{"formula": "TiW2Ge3Si3", "sg": "Cm", "xc": "PET-OMAD-S (machine-learned potential)", "bulk modulus [GPa]": 169}
{"formula": "FeIr3Ni2Si3", "sg": "P3m1", "xc": "rSCAN", "magnetic moment [μB per atom]": 0.36}
{"formula": "In2GaP3", "sg": "Cm", "xc": "MACE-MPA-0 (machine-learned potential)", "lowest optical phonon at the zone centre (negative if imaginary) [cm⁻¹]": 59.05}
{"formula": "RhCu3Al8", "sg": "C2", "case": "+2.4% biaxial strain in the (001) plane, other dimensions held", "xc": "DFT-LDA", "density of states within about 0.4 eV of the Fermi level [states/eV per atom]": 0.376, "energy relative to the unstrained cell [meV/atom]": 12.95, "mean in-plane stress, positive in tension [GPa]": 5.740}
{"formula": "Sc2BiFeO6", "sg": "R3", "case": "+4.5% biaxial strain in the (11-20) plane", "xc": "DFT (PBEsol)", "largest spin moment on one atom [μB]": 3.918, "energy relative to the unstrained cell [meV/atom]": 28.16, "mean in-plane stress, positive in tension [GPa]": 7.891}
{"formula": "MoRu2Al", "sg": "Fm-3m", "xc": "r²SCAN+rVV10", "bulk modulus [GPa]": 268}
{"formula": "Fe4Co3Pt", "sg": "P4/mmm", "xc": "DFT (PBEsol)", "density of states within about 0.2 eV of the Fermi level [states/eV per atom]": 0.951, "spin polarisation near the Fermi level [%]": -68.57, "largest spin moment on one atom [μB]": 2.759}
{"formula": "HfTaSi2", "sg": "R-3m", "case": "+2% uniaxial strain along [11-20]", "xc": "DFT (PBEsol)", "lattice constant a [Å]": 3.664, "lattice constant c [Å]": 17.93, "density [g/cm³]": 9.803, "mean distance to the nearest neighbour [Å]": 2.579, "shortest distance from Hf to its first shell of neighbours [Å]": 2.636, "longest distance from Hf to its first shell of neighbours [Å]": 2.641}
{"formula": "Rb2PtC2", "sg": "P-3m1", "xc": "DFT (PBE)", "volume [Å³ per atom]": 27.2, "experiment": "volume 26.08 Å³/atom (diffraction)"}
{"formula": "PtAs2 (platinum diarsenide)", "sg": "C2/c", "xc": "PET-OMat-S (machine-learned potential)", "bulk modulus [GPa]": 85, "experiment": "PtAs2 (Pa-3): bulk modulus 220 GPa (high-pressure equation of state)"}
{"formula": "Ba2Si (dibarium silicide)", "sg": "Fm-3m", "xc": "BLYP+D3(BJ)", "formation energy [eV per atom]": -0.45, "experiment": "Ba2Si (Pnma): formation enthalpy -107 kJ/mol (powder, Knudsen effusion vapour pressures)"}
{"formula": "NbVP2", "sg": "Imm2", "case": "-3% biaxial strain in the (001) plane", "xc": "DFT (PBE)", "volume [Å³ per atom]": 14.3}
{"formula": "BaPbHf2O6", "sg": "P4/mmm", "case": "-3% biaxial strain in the (001) plane", "xc": "SevenNet-l3i5 (machine-learned potential)", "volume [Å³ per atom]": 14.0}
{"formula": "zinc-blende GaP", "sg": "F-43m", "xc": "HSE06@PBE", "computed smallest direct gap [eV]": 3.007, "experiment": "smallest direct gap 2.8 eV (zincblende, Γ15v to Γ1c)"}
{"formula": "rocksalt calcium monosulfide", "sg": "Fm-3m", "xc": "DFT (PBE)", "lattice constant a [Å]": 5.710, "density [g/cm³]": 2.574, "mean distance to the nearest neighbour [Å]": 2.855, "shortest distance from S to its first shell of neighbours [Å]": 2.855, "longest distance from S to its first shell of neighbours [Å]": 2.855, "experiment": "a = 5.69 Å (cubic), density 2.602 g/cm³ (oldhamite, at STP)"}
{"formula": "TiNi15Al4", "sg": "P4/mmm", "case": "+0.75% biaxial strain in the (110) plane", "xc": "PET-OMat-S (machine-learned potential)", "volume [Å³ per atom]": 11.4}
{"formula": "ordered Ge0.75Si0.25", "sg": "P3m1", "xc": "RPBE+D3", "formation energy [eV per atom]": 0.03}
{"formula": "TiN (titanium(III) nitride)", "sg": "P6_3/mmc", "case": "+1% uniaxial strain along [11-20]", "xc": "CHGNet 0.3.0 (machine-learned potential)", "volume [Å³ per atom]": 9.8, "experiment": "unstrained TiN (Fm-3m): volume 9.51 Å³/atom (diffraction)"}
{"formula": "TaMo3Se8", "sg": "P-6m2", "case": "+0.8% biaxial strain in the (0001) plane", "xc": "DFT (PBE)", "remark": "doubtful", "density of states within about 0.4 eV of the Fermi level [states/eV per atom]": 0.196}
{"formula": "Sn2GeSiO6", "sg": "R3", "xc": "HSE06@PBE", "computed band gap [eV]": 2.68}
{"formula": "HfSSe", "sg": "P3m1", "case": "P3m1 order with 50% unlike pairs", "xc": "PET-MAD-S 1.6+D3(BJ) (machine-learned potential)", "energy relative to the P3m1 order with 25% unlike pairs [meV/atom]": -0.225}
{"formula": "RuNiGe2", "sg": "P4/mmm", "xc": "DFT (PBE)", "volume [Å³ per atom]": 13.5}
{"formula": "ordered RbCl0.6Br0.4", "sg": "Immm", "case": "+0.5% biaxial strain in the (001) plane", "xc": "MACE-MPA-0 (machine-learned potential)", "volume [Å³ per atom]": 39.4}
{"formula": "TaNb2MoCo8", "sg": "R3m", "xc": "MACE-MPA-0 (machine-learned potential)", "volume [Å³ per atom]": 12.6}
{"formula": "SnCO4", "sg": "C2", "xc": "DFT-LDA", "electron effective mass [electron masses]": 0.74}
{"formula": "Ba2Au3Sb3O8", "sg": "R32", "case": "at 5 GPa", "xc": "DFT (PBE)", "remark": "doubtful", "shortest distance from Sb to its first shell of neighbours [Å]": 2.180}
{"formula": "ordered Ge0.25Si0.75O2", "sg": "C2/m", "xc": "DFT-LDA", "hole mass (harmonic mean over directions) [m_e]": 1.264}
{"formula": "Ca3ZnF8", "sg": "Cmmm", "case": "-3.6% biaxial strain in the (100) plane", "xc": "PBE+U", "remark": "doubtful", "hole mass (harmonic mean over directions) [m_e]": 5.774}
{"formula": "Li2HCl", "sg": "R-3m", "xc": "GW (G0W0@PBEsol)", "computed smallest direct gap [eV]": 6.095}
{"formula": "ThCdSe3", "sg": "Cmcm", "xc": "DFT-LDA", "computed band gap [eV]": 0.73}
{"formula": "WSiC2", "sg": "P6_3mc", "xc": "DFT (PBEsol)", "lowest optical phonon at the zone centre (negative if imaginary) [cm⁻¹]": 57.50}
{"formula": "Cu3Au-type ScPt3", "xc": "AM05", "bulk modulus [GPa]": 227}